| compound | space group | case | theory | remark | computed bandgap [eV] | expt. |
|---|---|---|---|---|---|---|
| wurtzite MgTe | P63mc | +3% biaxial strain in the (10-10) plane | GW (G₀W₀@PBEsol) | - | 3.16 | unstrained MgTe (β, wurtzite, P63mc): band gap 3.49 eV (direct) |
| TiZrSe4 | P21 | - | r2SCANh | - | 0.82 | - |
| SnTi2PbO6 | R32 | - | GGA-PBE | - | 1.12 | - |
| ZnSiN2 | R3m | at 15 GPa | MS2 | - | 1.10 | - |
| CoNiSn2 | Pmm2 | -1.2% uniaxial strain along [100] | LDA | - | 0.00 | - |
| InGa3O6 | R-3 | R-3 order with 50% unlike pairs | LDA | - | 1.65 | (In0.25Ga0.75)2O3 (alloy): band gap 4.55 eV (PLD film) |
| Pd3Co3Fe2 | R-3m | - | PW91 | - | 0.00 | - |
| NaCs2SbCl6 double perovskite | Fm-3m | - | HSE | - | 3.89 | - |
| rock-salt calcium monotelluride | - | - | GW (G₀W₀@PBE) | - | 3.07 | optical gap 4.1 eV |
| Sb2STe2 | R3m | - | GW (G₀W₀@PBE) | - | 0.60 | - |
| In4YN5 | C2/m | on the lattice of YSc4N5 | r2SCANh | - | 1.95 | - |
| 1T-TiSe2 | P-3m1 | +1% biaxial strain in the (0001) plane, other dimensions held | r²SCAN | - | 0.00 | unstrained TiSe2 (1T, normal state (1x1x1), P-3m1): band gap 0.07 eV (300 K, earlier equilibrium experiments) |
| aluminum orthotantalate | C2/m | - | r2SCAN+rVV10 | - | 4.58 | - |
| CuPt-ordered GaInAs2 | - | - | r2SCAN+rVV10 | doubtful: the gap is so narrow that the bands may be crossed or inverted | 0.13 | Ga0.5In0.5As (alloy, F-43m): band gap 0.75 eV |
| strontium cerium oxide | P3m1 | +1.6% biaxial strain in the (0001) plane | B3LYP | - | 3.59 | - |
| lead magnoniobate | P-3m1 | - | HSE06@PBE | - | 4.11 | Pb3MgNb2O9 (alloy, Pm-3m): band gap 3.41 eV (spectroscopic ellipsometry) |